{"formula": "W", "case": "thin film exposing the (110) face, about 9 Å thick, with tantalum in place of the outermost tungsten", "xc": "PBEsol", "mean NN distance [Å]": 2.728, "thickness t measured between outermost atomic centres [Å]": 6.731, "nearest-neighbour distance from a substitution site to the rest of the slab [Å]": 2.750}
{"formula": "hexagonal WN", "sg": "P6_3mc", "xc": "PET-OMAD-S (machine-learned potential)", "volume [Å³/atom]": 11.5, "observed": "WN (P-6m2): volume 10.23 Å³/atom (diffraction)"}
{"formula": "ZrW2", "sg": "I41/amd", "case": "neutral Zr vacancy, under -2.4% of biaxial strain in the (001) plane, 24-atom cell", "xc": "PBE", "density of states N(E) averaged over approximately E_F ± 0.4 eV [states/eV per atom]": 0.747}
{"formula": "VSe2", "sg": "P-3m1", "case": "sheet, 2 layers", "xc": "PBE+D3(BJ)", "cleavage energy [J/m^2]": 0.62}
{"formula": "orthorhombic Sn3GeO8", "sg": "Immm", "case": "neutral O monovacancy (site 2 of 3), simulation box of 24 atoms", "xc": "PBE+D3", "calculated largest E_g near the Fermi energy [eV]": 0.754, "calculated energy gap between occupied and unoccupied states [eV]": 0.754}
{"formula": "VO2", "case": "(001) film, about 7 Å thick, with Mn for the outermost V", "xc": "PBE", "density of states N(E) averaged over approximately E_F ± 0.2 eV [states/eV per atom]": 0.204, "spin polarization ratio near the Fermi energy [%]": 97.85, "max. atomic spin moment m_s [Bohr magnetons]": 3.146}
{"formula": "LiFeP", "sg": "P4/nmm", "case": "(100) surface, 3.7 Å film", "xc": "r2SCAN+rVV10", "remark": "doubtful: it includes the strain energy of another functional's geometry", "surface energy σ [J/m^2]": 1.85}
{"formula": "monoclinic SnGe2N4", "sg": "P2_1/m", "case": "neutral Ge monovacancy (site 1 of 2), 28-atom supercell, referenced to the pure elements", "xc": "PBE+D3", "remark": "doubtful: it includes the strain energy of another functional's geometry", "E_form [eV]": 7.94}
{"formula": "BaCu2S2", "sg": "I4/mmm", "xc": "PBE", "remark": "doubtful: it includes the strain energy of another functional's geometry", "formation energy [eV atom⁻¹]": -0.93}
{"formula": "MnP-type CrP (100)", "case": "5.3 Å thick", "xc": "PET-OMat-S (machine-learned potential)", "surface energy σ [J/m^2]": 2.48}
{"formula": "3R-WS2", "sg": "R3m", "case": "ultrathin sheet, 1L nanosheet", "xc": "PBEsol+D3(BJ)-ATM+SOC", "CBM depth below vacuum [eV]": 3.85}
{"formula": "hexagonal Laves phase NbFe2", "xc": "PBEsol", "remark": "doubtful", "calculated band gap [eV]": 0.00}
{"formula": "rock-salt InN (001)", "case": "7.0 Å thick", "xc": "SevenNet-0 (machine-learned potential)", "surface energy σ [J/m^2]": 0.48}
{"formula": "tetragonal CaMgF4", "sg": "I4_1md", "case": "Al substituting for Ca, 1 out of 4", "xc": "MACE-MPA-0 (machine-learned potential)", "substitution energy [eV]": 2.59}
{"formula": "hexagonal FeGe", "sg": "P6/mmm", "case": "(10-10) surface, 10.0 Å film", "xc": "SevenNet-0 (machine-learned potential)", "surface energy σ [J/m^2]": 1.36}
{"formula": "trigonal AgCuAl (11-20)", "sg": "P3m1", "case": "4.2 Å thick", "xc": "EAM (force field)", "surface energy σ [J/m^2]": 1.35}
{"formula": "KNaTe", "sg": "Pnma", "case": "(001) surface, 14.1 Å film", "xc": "PBE", "CBM depth below vacuum [eV]": 1.75}
{"formula": "monoclinic Ga6TeSe3S2", "sg": "Cm", "case": "ultrathin sheet, 2L", "xc": "HSE06@PBE", "remark": "doubtful", "ionization potential (IP) [eV]": 6.17}
{"formula": "TiSTe", "case": "neutral Ti vacancy in a sheet, under +3% of biaxial strain in its plane, 36-atom cell, from the pure elements", "xc": "PBEsol", "E_form [eV]": 4.01}
{"formula": "SiO2", "case": "thin film exposing the (0001) face, about 9 Å thick, with sulfur in place of the outermost oxygen", "xc": "PBE0@PBE", "calculated band gap [eV]": 4.90}
{"formula": "trigonal Ga4Te3Se", "sg": "P3m1", "case": "neutral Ga monovacancy (site 2 of 4), 32-atom supercell, referenced to the pure elements", "xc": "MACE-MPA-0+D3(BJ) (machine-learned potential)", "remark": "doubtful", "E_form [eV]": 1.77}
{"formula": "monoclinic GaAlP2", "sg": "Pm", "xc": "PBEsol", "formation energy [eV atom⁻¹]": -0.49}
{"formula": "Ge3Si3N8", "sg": "C2", "case": "neutral Cu interstitial, 28-atom cell, from the pure elements", "xc": "PBE", "remark": "doubtful: it includes the strain energy of another functional's geometry", "E_form [eV]": 6.90}
{"formula": "trigonal Si2GeSn (11-20)", "sg": "P3m1", "case": "4.1 Å slab, dangling bonds saturated with H", "xc": "PBE", "ionization potential (IP) [eV]": 5.41}